{"compound": "InPS₄", "space_group": "I-4, No. 82", "method": "PBE0@PBE", "theoretical bandgap [eV]": 4.08, "expt.": "band gap = 3.44 eV"}
{"compound": "Y2GaAlO6", "space_group": "R3", "method": "r2SCAN+rVV10", "theoretical bandgap [eV]": 5.76}
{"compound": "Fe₃Ru₃S₈", "space_group": "R-3m, No. 166", "method": "revPBE", "theoretical bandgap [eV]": 0.00}
{"compound": "AgCl₂Li", "space_group": "P4/mmm, No. 123", "method": "HSE06@PBE", "theoretical bandgap [eV]": 2.82}